DFT results

crystal & symmetry & case & observed & theory & remark & result \\
\hline
tin dioxide & P2$_1$ & - & SnO2 (P42/mnm): volume 11.92 Å³/atom (diffraction) & DFT (PBEsol) & - & volume 21.7 Å³/atom \\
LaYAl$_2$O$_6$ & P4/mmm & - & - & DFT (PBE) & - & lattice constant a 3.770 Å; lattice constant c 7.538 Å; density 5.855 g/cm³; mean distance to the nearest neighbour 2.029 Å; shortest distance from La to its first shell of neighbours 2.666 Å; longest distance from La to its first shell of neighbours 2.705 Å \\
Au2BiAsO8 & C2 & - & - & PW91 & - & mean electron mass 1.44 m_e \\
zinc metastannate & C2/m & +0.75% shear strain between [100] and [010] & - & DFT (PBE) & - & energy relative to the unstrained cell 0.143 meV/atom; shear stress 0.479 GPa \\
PrMnCo & Ima2 & - & - & DFT (PBE) & doubtful: the run may have ended in a false, metastable or unconverged electronic or spin state & spin polarisation near the Fermi level 19.76 % \\
wurtzite cadmium selenide & - & +1.2% biaxial strain in the (0001) plane & unstrained CdSe (P63mc): volume 28.05 Å³/atom (diffraction) & PBE+D3(BJ) & - & volume 28.8 Å³/atom \\
Zr4CN3 & Cmmm & +2% uniaxial strain along [001], other dimensions held & - & DFT (PBE) & doubtful & energy relative to the unstrained cell 6.385 meV/atom \\
IrSbTe & Pca2$_1$ & - & - & DFT (PBEsol) & - & calculated smallest direct gap 0.783 eV \\
Ba$_3$Si$_2$ & P4$_3$2$_1$2 & - & - & SevenNet-l3i5 (machine-learned potential) & without LO-TO splitting & top optical phonon 301 cm-1 \\
LaAgNi & P$\bar{6}$m2 & - & - & PET-OMat-S (machine-learned potential) & - & elastic constant C11 80.40 GPa; elastic constant C12 95.93 GPa; elastic constant C13 49.83 GPa; elastic constant C33 68.46 GPa; elastic constant C44 19.60 GPa \\
TaNbCo$_4$ & R$\bar{3}$m & - & - & MACE-MPA-0 (machine-learned potential) & - & volume 12.8 Å³/atom \\
Sn$_2$Si$_3$Ge$_5$ & I$\bar{4}$m2 & - & - & SevenNet-l3i5 (machine-learned potential) & - & energy of formation 0.04 eV/atom \\
P$_2$MnFeO$_6$ & R3m & - & - & DFT (PBEsol) & - & net moment 0.10 μB/atom \\
VSi & Amm2 & +0.5% uniaxial strain along [001] & - & DFT (PBE) & - & lattice constant a 3.885 Å; lattice constant b 2.979 Å; lattice constant c 4.573 Å; density 4.959 g/cm³; mean distance to the nearest neighbour 2.532 Å; shortest distance from Si to its first shell of neighbours 2.532 Å \\
SeS2 & C2 & P1 order with 67% unlike pairs & - & PBE+D3(BJ) & - & energy relative to the C2 order with 67% unlike pairs 0.000 meV/atom \\
SnSrTi$_2$O$_6$ & Amm2 & - & - & DFT (PBEsol) & - & density 5.452 g/cm³; mean distance to the nearest neighbour 1.974 Å; lattice constant a 7.747 Å; lattice constant b 5.537 Å; lattice constant c 5.652 Å; mean distance from the Sn site to its 12 nearest neighbours 2.812 Å \\